Calculated properties

Formula & Symmetry & System & measured & Method & Calculated Eg [eV] \\
\hline
cubic BP & - & biaxially strained by -3% in the (110) plane & unstrained BP (F-43m): band gap = 2.0 eV (300 K) & LDA & 0.62 \\
MgHgZn3Se5 & R3m & - & - & HSEsol & 1.19 \\
BeTe & P42/mnm & +2% uniaxial strain along [110] & unstrained BeTe (zinc blende, F-43m): band gap = 2.8 eV (300 K, indirect, optical reflection) & HSE06 & 2.59 \\
Zn2HfO4 & Fd-3m & - & - & HSE06 & 4.41 \\
ordered Ta0.8Nb0.2W & P4/mmm, #123 & - & - & HISS+SOC & 0.00 \\
K2SnMg2Te4 & C2/m, #12 & - & - & mBJ & 1.47 \\
PbZrO3 & Cm, #8 & - & - & RS-DDH & 3.87 \\
HgB2C8N8 & P-3m1, #164 & biaxially strained by -1.5% in the (0001) plane & - & HSE06+D3 & 6.39 \\
LaYBiTe & Cm, #8 & - & - & r2SCAN & 0.00 \\
Be2Zn4Se4STe & P1, #1 & - & - & HSE06 & 2.72 \\
Cu4ZrS4 & I-42m & +1.6% biaxial strain in the (110) plane, other dimensions held & - & HSE06 & 2.86 \\
BaSrNBr & R3m, #160 & - & - & HSE06 & 2.77 \\
KBiSe2 & R3m, #160 & under 6 GPa pressure & KBiSe2 (R-3m) at ambient pressure: band gap = 1.09 eV (powder, diffuse reflectance) & DD-RSH-CAM & 1.82 \\
Co2MoSi3 & P-4m2 & - & - & MVS & 0.00 \\
LiRbNa2Se2 & P4mm, #99 & - & - & HSE06 & 2.58 \\
Ca2SnS3 & Immm, #71 & - & - & r2SCAN+D3(BJ)-ATM & 1.65 \\
ZnAl2SnO6 & P-3m1, #164 & biaxially strained by +0.8% in the (0001) plane & - & rev-vdW-DF2 & 0.00 \\
ordered Sn0.25Si0.375Ge0.375 & Cm, #8 & - & - & SCAN & 0.32 \\
Mg2Cd3S5 & R3m & - & - & rev-vdW-DF2 & 1.53 \\
Pd2Te2IBr3 & Pm, #6 & - & - & r2SCAN+rVV10 & 0.19 \\
Ag3SiF7 & Cm, #8 & biaxially strained by +1.5% in the (100) plane & - & DD-r2SCANH+SOC & 4.97 \\
Hf5Si & R32, #155 & - & - & r2SCAN & 0.00 \\
CdBeSe2 & I-42d & on the lattice of MgBeSe2 & - & r2SCANh & 3.07 \\
SnGeSi4 & P3m1, #156 & under 1 GPa pressure & - & PBE0-1/3 & 1.73 \\